compound, space group, system, observed, functional, remark, result
Sr₃Ni₄Zn₄, Immm, -, -, r2SCAN meta-GGA, -, formation energy from the elements -0.06 eV per atom
Pd₅Se₈, F4̄3m, -, -, r2SCAN meta-GGA, -, formation energy from the elements -0.30 eV per atom
BeGeAsP, Cc, (1 0 0) face, -, r2SCAN meta-GGA, may be polar, specific surface energy 1.21 J m⁻²
antiperovskite Sr₃SbN, Pm3̄m, -, "band gap = 1.15 eV (powder, diffuse reflectance)", HSE06 hybrid DFT, -, calculated E_g^dir 0.95 eV
Fe3Pb, Pmmn, -, -, "r²SCAN, for the best-conducting or the mean polarisation", -, E_pl of the lowest plasmon mode (best-conducting or average polarization) 13.88 eV
Hg₃BeTe₄, I4̄2m, "temperature: 600, bands: hse06, carriers: holes, doping: 19", -, "AMSET without the carriers' screening of phonons (r²SCAN's bands fitted to HSE06's, with spin-orbit coupling)", -, hole mobility at 600 K (AMSET) 30 cm²/(V s); AMSET-calculated p-type mobility at 600 K along the axis with the second-highest mobility 28 cm²/(V s); polar optical phonon (POP) fraction of intrinsic hole scattering at 600 K 95 %; intrinsic hole–polar-phonon scattering rate at 600 K 118.3 per ps; AMSET carrier mobility at a p-type doping level of 10¹⁹ cm⁻³ and T = 600 K 27 cm²/(V s); AMSET electrical conductivity at 600 K for a hole concentration of 10¹⁹ cm⁻³ 44 S/cm
Zr₂TiN, Immm, -, -, linear response in r²SCAN, -, electron-phonon mass enhancement parameter λ 0.36
NiRhTeO6, P42nm, temperature: 300, -, "Boltzmann equation in PET-OMat, on a structure that the potential relaxed and DFT didn't", -, "average phonon linewidth-to-frequency ratio at 300 K from the Boltzmann transport equation with a machine-learned interatomic potential 0.97 %; MLIP-BTE fraction of phonon thermal conductivity arising from intermode tunneling at 300 K 1.71 %; proportion of heat-carrying phonon scattering due to 4-phonon interactions at 300 K (Peierls-Boltzmann equation, machine-learning force field) 10.8 %; mean free path above which phonons carry half of the heat at 300 K (Boltzmann transport, machine-learned potential) 62.2 nm"
Mn3Co4Ge, R-3m, (12-38) surface, -, r2SCAN meta-GGA, -, specific surface energy 2.41 J m⁻²
Y₄NCl₅, C2/m, -, -, vdW-DF3-opt2, -, V/N 21.9 A^3/atom
Ba₄Co₂O₉, P3̄m1, -, -, r2SCAN meta-GGA, -, crystallographic density D_x 6.05 g cm⁻³; energy above the lowest-energy combination of other phases 174 meV/atom; cohesive energy per atom 4.87 eV per atom
strontium pyroantimonate (Sr₂Sb₂O₇), Imma, -, -, r²SCAN+U, -, formation energy from the elements -2.43 eV per atom
Cu₂ZnSiTeSe₃, Cm, -, -, r²SCAN+rVV10, -, formation energy from the elements -0.39 eV per atom
Tl₂MgCl₄, I4/mmm, -, -, r2SCAN meta-GGA, -, formation energy from the elements -1.61 eV per atom
spinel cadmium indium oxide, Fd3̄m, -, -, r2SCAN meta-GGA, -, "lattice thermal conductivity along the a axis at 300 K from the Boltzmann transport equation with r2SCAN 16.54 W/(m·K); κ_L along b at 300 K (r2SCAN, phonon BTE) 16.54 W/(m·K); c-axis lattice thermal conductivity at 300 K from the Boltzmann transport equation with r2SCAN 16.54 W/(m·K); Λ at κ_cum/κ_L = 0.5 (r2SCAN phonon BTE, 300 K) 168.5 nm; average LTC at 300 K excluding isotope scattering, from r2SCAN Boltzmann transport calculations 16.66 W/(m·K); τ_4ph⁻¹/τ_tot⁻¹ for heat-carrying modes (r2SCAN-BTE, T = 300 K) 5.0 %"
BaLaGaO₄, P2₁2₁2₁, -, -, r2SCAN meta-GGA, -, "lattice thermal conductivity along the a axis at 300 K from the Boltzmann transport equation with r2SCAN 2.06 W/(m·K); κ_L along b at 300 K (r2SCAN, phonon BTE) 2.01 W/(m·K); c-axis lattice thermal conductivity at 300 K from the Boltzmann transport equation with r2SCAN 2.09 W/(m·K); Λ at κ_cum/κ_L = 0.5 (r2SCAN phonon BTE, 300 K) 26.1 nm; average LTC at 300 K excluding isotope scattering, from r2SCAN Boltzmann transport calculations 2.06 W/(m·K); τ_4ph⁻¹/τ_tot⁻¹ for heat-carrying modes (r2SCAN-BTE, T = 300 K) 7.4 %"